{"compound": "monoclinic CoNi2Rh3Al6", "space_group": "Pm", "method": "MACE-MPA-0 (machine-learned potential)", "remark": "without LO-TO splitting", "highest optical phonon frequency at Γ [cm^-1]": 373}
{"compound": "orthorhombic TaCoRuAl5", "space_group": "Pmm2", "method": "DFT-r2SCAN", "mean atomic volume [Å^3/atom]": 14.2}
{"compound": "orthorhombic C2N2Te3", "space_group": "Pnma", "method": "DFT (LDA)", "electron effective mass m* [m0]": 0.58}
{"compound": "Cu2GeSe3", "space_group": "Cmc21", "method": "DFT-HSE06", "longest Cu–neighbour distance in the first coordination sphere [Å]": 2.451}
{"compound": "triclinic KPH", "space_group": "P1", "system": "ε_[100] = +3%, uniaxial", "method": "PET-OMat-S (machine-learned potential)", "mean atomic volume [Å^3/atom]": 26.7}
{"compound": "rhombohedral elemental selenium", "space_group": "R-3m", "method": "DFT (LDA)", "mean atomic volume [Å^3/atom]": 23.7, "experiment": "Se (P21/c): volume 30.28 Å³/atom (diffraction)"}
{"compound": "trigonal PtAlNi", "space_group": "P3m1", "method": "SevenNet-0 (machine-learned potential)", "mean atomic volume [Å^3/atom]": 14.0}
{"compound": "monoclinic LiAgPb2S3", "space_group": "Cm", "system": "constrained to the NaLiPb2S3 lattice", "method": "WC", "directionally averaged hole effective mass (harmonic mean) [m0]": 0.976}